When perovskite BaSnO3 is calculated with LDA, the polycrystalline P-wave velocity is 6.423 km/s, the transverse sound velocity vt of the polycrystalline aggregate is 3.759 km/s and the Debye temperature from elastic constants is 520.1 K. Measurements on it find a longitudinal speed of sound of 6.37 km/s (at 95% of full density, at room temperature, by ultrasonic pulse-echo, on a polycrystal), a transverse speed of sound of 3333 m/s, or 3.333 km/s (cubic, single crystal, 298 K, flux-grown) and a Debye temperature of 497 K (cubic, single crystal, calorimetric).
When tetragonal Th2SiGeO8 (I-4m2) is calculated with GGA-PBEsol, the polycrystalline P-wave velocity is 5.944 km/s, the transverse sound velocity vt of the polycrystalline aggregate is 2.847 km/s and the Debye temperature from elastic constants is 397.3 K.
When SrCaMg2O8 (P-1) is calculated with GGA-PBEsol, the polycrystalline P-wave velocity is 6.597 km/s, the transverse sound velocity vt of the polycrystalline aggregate is 3.208 km/s and the Debye temperature from elastic constants is 475.9 K.
We ran PET-OMAD-S (machine-learned potential) on monoclinic Ga6P3SbAs2 (C2) and found that its polycrystalline P-wave velocity is 4.973 km/s, its transverse sound velocity vt of the polycrystalline aggregate is 2.848 km/s and its Debye temperature from elastic constants is 335.1 K.
We ran GGA-PBE on rhombohedral TaV2B6 (R-3m) and found that its polycrystalline P-wave velocity is 8.731 km/s, its transverse sound velocity vt of the polycrystalline aggregate is 5.390 km/s and its Debye temperature from elastic constants is 871.3 K.
We ran MACE-MPA-0 (machine-learned potential) on monoclinic Al2InGa5As8 (Cm) and found that its polycrystalline P-wave velocity is 4.719 km/s, its transverse sound velocity vt of the polycrystalline aggregate is 2.531 km/s and its Debye temperature from elastic constants is 290.7 K.
When zinc-blende InP (F-43m) is calculated with LDA, the polycrystalline P-wave velocity is 4.876 km/s, the transverse sound velocity vt of the polycrystalline aggregate is 2.629 km/s and the Debye temperature from elastic constants is 299.6 K. In the lab, InP (F-43m) shows a longitudinal speed of sound of 5.13 km/s, a transverse speed of sound of 3.1 km/s and a Debye temperature of 321 K (zincblende, 0 K).
We ran vdW-DF-cx on sphalerite-type CdTe and found that its polycrystalline P-wave velocity is 3.156 km/s, its transverse sound velocity vt of the polycrystalline aggregate is 1.455 km/s and its Debye temperature from elastic constants is 149.4 K. Experiment gives CdTe (F-43m) a longitudinal speed of sound of 3.4 km/s (zincblende, 300 K), a transverse speed of sound of 1.7 km/s (zincblende, 300 K) and a Debye temperature of 160 K (calorimetric, limit T to 0 K).
When GaAl2AsSb2 (Imm2) is calculated with GGA-PBEsol, the polycrystalline P-wave velocity is 4.703 km/s, the transverse sound velocity vt of the polycrystalline aggregate is 2.657 km/s and the Debye temperature from elastic constants is 293.6 K.
When CaMg3Se4 (Pm-3m) is calculated with GGA-PBEsol, the polycrystalline P-wave velocity is 5.274 km/s, the transverse sound velocity vt of the polycrystalline aggregate is 3.124 km/s and the Debye temperature from elastic constants is 369.5 K.
When antiperovskite Sr3PbO (Pm-3m) is calculated with MACE-MPA-0 (machine-learned potential), the polycrystalline P-wave velocity is 3.937 km/s, the transverse sound velocity vt of the polycrystalline aggregate is 2.414 km/s and the Debye temperature from elastic constants is 261.4 K.
We ran PET-MAD-S 1.6 (machine-learned potential) on NaCl-type InSe and found that its polycrystalline P-wave velocity is 3.567 km/s, its transverse sound velocity vt of the polycrystalline aggregate is 1.853 km/s and its Debye temperature from elastic constants is 210.4 K. In the lab, InSe (hexagonal) shows a Debye temperature of 190 K.
When cubic BaZrO3 (Pm-3m) is calculated with LDA, the polycrystalline P-wave velocity is 6.988 km/s, the transverse sound velocity vt of the polycrystalline aggregate is 4.039 km/s and the Debye temperature from elastic constants is 551.3 K. When it is measured, the Debye temperature is 544 K (from elastic constants, ultrasonic pulse echo).
We ran MACE-MPA-0 (machine-learned potential) on monoclinic Si6C3Sn2Ge (Cm) and found that its polycrystalline P-wave velocity is 5.825 km/s, its transverse sound velocity vt of the polycrystalline aggregate is 2.977 km/s and its Debye temperature from elastic constants is 383.9 K.
We ran GGA-PBEsol on monoclinic Be6Te5S (Cm) and found that its polycrystalline P-wave velocity is 5.029 km/s, its transverse sound velocity vt of the polycrystalline aggregate is 2.998 km/s and its Debye temperature from elastic constants is 360.3 K.
When antiperovskite Fe3AlC is calculated with r²SCAN (remark: doubtful), the polycrystalline P-wave velocity is 6.829 km/s, the transverse sound velocity vt of the polycrystalline aggregate is 3.764 km/s and the Debye temperature from elastic constants is 563.2 K.
When cubic HgTe (F-43m) is calculated with GGA-PBE (remark: doubtful), the polycrystalline P-wave velocity is 2.567 km/s, the transverse sound velocity vt of the polycrystalline aggregate is 1.216 km/s and the Debye temperature from elastic constants is 122.5 K. Experimentally, it has a longitudinal speed of sound of 2.76 km/s (298 K) and a Debye temperature of 143 K (cubic).
We ran r²SCAN on MnCdV2O7 (C2) (remark: not the ground state) and found that its polycrystalline P-wave velocity is 5.585 km/s, its transverse sound velocity vt of the polycrystalline aggregate is 2.660 km/s and its Debye temperature from elastic constants is 376.8 K.
When triclinic Al3In2GaN6 (P1) is calculated with MACE-MPA-0 (machine-learned potential), the polycrystalline P-wave velocity is 7.411 km/s, the transverse sound velocity vt of the polycrystalline aggregate is 4.163 km/s and the Debye temperature from elastic constants is 597.2 K.
We ran WC on B1 YN and found that its polycrystalline P-wave velocity is 7.577 km/s, its transverse sound velocity vt of the polycrystalline aggregate is 4.642 km/s and its Debye temperature from elastic constants is 626.7 K.
When monoclinic In6AlGaN8 (Cm) is calculated with GFN1-xTB (tight binding), the polycrystalline P-wave velocity is 4.638 km/s, the transverse sound velocity vt of the polycrystalline aggregate is 2.374 km/s and the Debye temperature from elastic constants is 313.9 K.
When monteponite (CdO) is calculated with GGA-PBEsol (remark: doubtful), the polycrystalline P-wave velocity is 5.040 km/s, the transverse sound velocity vt of the polycrystalline aggregate is 2.397 km/s and the Debye temperature from elastic constants is 341.3 K. Measurements on it find a Debye temperature of 255 K (NaCl structure, diffraction, divalent-ion scattering factors, X-ray Debye-Waller factors).
We ran PET-MAD-S 1.6 (machine-learned potential) on monoclinic AlGa5NP2As3 (Cm) and found that its polycrystalline P-wave velocity is 5.568 km/s, its transverse sound velocity vt of the polycrystalline aggregate is 3.241 km/s and its Debye temperature from elastic constants is 397.1 K.
We ran LDA on cubic Mg2Si and found that its polycrystalline P-wave velocity is 7.851 km/s, its transverse sound velocity vt of the polycrystalline aggregate is 4.916 km/s and its Debye temperature from elastic constants is 585.9 K. As measured, Mg2Si (Fm-3m) has a Debye temperature of 578 K (from elastic constants, from measured elastic constants).
When orthorhombic In2GaAlSb2As2 (Pmm2) is calculated with LDA, the polycrystalline P-wave velocity is 4.186 km/s, the transverse sound velocity vt of the polycrystalline aggregate is 2.284 km/s and the Debye temperature from elastic constants is 250.4 K.
When In2Al3GaSb2As4 (C2) is calculated with PET-OMAD-S+D3(BJ) (machine-learned potential), the polycrystalline P-wave velocity is 4.370 km/s, the transverse sound velocity vt of the polycrystalline aggregate is 2.283 km/s and the Debye temperature from elastic constants is 257.8 K.
When cubic BaPbAlTaO6 (F-43m) is calculated with GGA-PBEsol, the polycrystalline P-wave velocity is 6.024 km/s, the transverse sound velocity vt of the polycrystalline aggregate is 3.409 km/s and the Debye temperature from elastic constants is 488.7 K.
We ran GGA-PBEsol on InGaAl2S6 (R3) and found that its polycrystalline P-wave velocity is 6.213 km/s, its transverse sound velocity vt of the polycrystalline aggregate is 3.296 km/s and its Debye temperature from elastic constants is 415.5 K.
We ran GGA-PBE on Al4PSb2As (Cm) and found that its polycrystalline P-wave velocity is 5.393 km/s, its transverse sound velocity vt of the polycrystalline aggregate is 3.085 km/s and its Debye temperature from elastic constants is 344.9 K.
We ran SevenNet-l3i5+D3(BJ) (machine-learned potential) on monoclinic In5GaSbAs5 (Cm) and found that its polycrystalline P-wave velocity is 3.767 km/s, its transverse sound velocity vt of the polycrystalline aggregate is 1.895 km/s and its Debye temperature from elastic constants is 207.0 K.
When rock-salt CaSe (Fm-3m) is calculated with r²SCAN, the polycrystalline P-wave velocity is 5.168 km/s, the transverse sound velocity vt of the polycrystalline aggregate is 3.127 km/s and the Debye temperature from elastic constants is 346.3 K.
When tetragonal MnFePdNi (P4mm) is calculated with GGA-PBEsol, the polycrystalline P-wave velocity is 5.521 km/s, the transverse sound velocity vt of the polycrystalline aggregate is 2.893 km/s and the Debye temperature from elastic constants is 415.4 K.